First-principles data

## Sc3ZrO (scandium zirconium oxide) (Pm-3m), neutral Sc-site vacancy (VSc), 40-atom supercell, elemental reference states
DFT-PBEsol results
formation energy: 2.75 eV

## In2MnZr2S6 (indium manganese zirconium sulfide) (C2/m), (010) surface, thickness t = 16.3 Å
r²SCAN+rVV10 results
remark: not the ground state
largest spin moment on one atom: 4.443 μB

## LaYTa2O8 (lanthanum yttrium tantalum oxide) (C2)
vdW-DF-cx results
remark: doubtful
mean electron effective mass: 1.34 m_e

## intermetallic TaPt2, (001)-oriented film, film thickness ca. 8 Å, Miller–Bravais indices {11-20} in the hexagonal parent, V substitution at the outermost Ta positions
DFT-PBEsol results
mean distance to the nearest neighbour: 2.541 Å
height between the outermost atoms: 6.966 Å
distance from a replaced site to the nearest atom of the rest of the film: 2.469 Å

## Ga2AlNP2 (I-4m2)
DFT-PBEsol results
bulk modulus: 105 GPa

## Ba2TeH2(100) slab (I4/mmm), thickness t = 13.0 Å
DFT (LDA) results
remark: doubtful: it includes the strain energy of another functional's geometry
surface energy: 0.81 J/m2

## Ba2LaYSe4 (P2/m), neutral Ba vacancy (site 2 of 2), 32-atom cell, from the pure elements
DFT-PBEsol results
formation energy: 2.20 eV

## intermetallic CaPtZn3(110) slab (Cmcm), thickness t = 5.1 Å
DFT-PBEsol results
remark: doubtful
density of states within about 0.2 eV of the Fermi level: 0.446 states/eV per atom

## Pt4In7Fe (Fd-3m), far pair
DFT-HSE06 results
remark: doubtful: it includes the strain energy of another functional's geometry
interaction energy of the pair (negative for attraction): -0.194 eV

## BaCu2Si (barium copper silicide) (R-3m), neutral Si-on-Cu antisite defect (SiCu), 32-atom supercell
DFT-PBEsol results
density of states within about 0.4 eV of the Fermi level: 0.426 states/eV per atom

## Cs2IrFCl5(100) slab (I4mm), thickness t = 14.2 Å
HSE03 results
net magnetic moment: 0.11 μB/atom

## intermetallic PtNiGa (P-1)
DFT-PBEsol results
volume: 13.1 Å³/atom

## Hf3TiS8 (R-3m)
rVV10 results
lowest optical phonon at the zone centre (negative if imaginary): 19.43 cm⁻¹

## intermetallic ScTiCo2 (Fm-3m)
DFT-PBEsol results
remark: doubtful
density of states within about 0.4 eV of the Fermi level: 0.867 states/eV per atom
spin polarisation near the Fermi level: 5.44 %
largest spin moment on one atom: 0.401 μB

## intermetallic PtNi4CuAl4(010) slab (Amm2), thickness t = 3.8 Å
DFT-HSE06 results
remark: doubtful: it includes the strain energy of another functional's geometry
surface energy: 1.89 J/m2

## intermetallic BaCd2 (Imma), Sr substitutional on Ba (SrBa), 1 out of 8
DFT-PBEsol results
substitution energy: 0.02 eV

## Hg3ZnSeTe3 (R3m), Sb substitutional on Te (SbTe) (next to 4 Hg), 1 out of 12
PBEsol+D3(BJ) results
remark: doubtful: the moment doesn't fit the electron count, so bands are partly filled on this k-mesh
net spin moment of the cell: 0.617 μB
largest spin moment on one atom: 0.153 μB

## InB4Sb5(100) slab (Imm2), thickness t = 5.6 Å
DFT-PBEsol results
density of states within about 0.2 eV of the Fermi level: 0.192 states/eV per atom

## SrGaSi (strontium gallium silicide) (I41md), neutral C at an interstitial site (C_i), 30-atom supercell
AM05 results
density of states within about 0.4 eV of the Fermi level: 0.381 states/eV per atom

## RhNbO4 (rhodium niobium oxide) (P2/c), (010) surface, thickness t = 5.7 Å
BEEF-vdW results
ionization energy: 7.01 eV

## Rb4OBr2(100) slab (I4/mmm), thickness t = 5.4 Å
PBEsol+D3 results
ionization energy: 2.00 eV

## La5AgZn4, (110) film, about 8 Å thick, with Au for the outermost Ag
SOGGA results
work function: 3.12 eV

## β-cristobalite silica (I-42d), Re substitutional on Si (ReSi), 1 out of 16
DD-r²SCANH results
remark: doubtful
theoretical widest gap near the Fermi level: 5.984 eV
observed: undoped SiO2 (phase not stated): band gap 9.0 eV (indirect)

## perovskite strontium ferrate(IV), Cr substitutional on Fe (CrFe), 1 out of 7
r²SCAN+rVV10 results
remark: doubtful: it includes the strain energy of another functional's geometry
substitution energy: -1.45 eV

## Hf2ZrTiN2 (hafnium zirconium titanium nitride) (Amm2), (010) surface, thickness t = 3.7 Å
MACE-MPA-0 (machine-learned potential) results
surface energy: 2.07 J/m2

## intermetallic TaPd5Zn4 (P4/mmm)
DFT-PBEsol results
theoretical band gap: 0.00 eV

## MgBi2O4 (C2/m)
SevenNet-0+D3(BJ) (machine-learned potential) results
formation energy: -1.71 eV/atom

## SrNi2In2 (C2/m), (110) surface, 11.4 Å film
DFT (LDA) results
density of states within about 0.2 eV of the Fermi level: 0.715 states/eV per atom

## Sr2CuO2Br (R-3m)
DFT-PBEsol results
volume: 21.7 Å³/atom
observed: volume 22.21 Å³/atom (diffraction)

## Ag3CuAl2 (P3m1), Zn substituting for Al (site 2 of 2), 1 in 8
r²SCAN+SOC results
remark: doubtful: it includes the strain energy of another functional's geometry
substitution energy: -0.06 eV

## intermetallic TiNbCo5Al (P4/mmm), neutral Nb-site vacancy (VNb), 32-atom supercell, elemental reference states
DFT-r2SCAN results
formation energy: 3.50 eV

## intermetallic MgScIrPt (P4mm)
rev-vdW-DF2 results
density of states within about 0.4 eV of the Fermi level: 0.267 states/eV per atom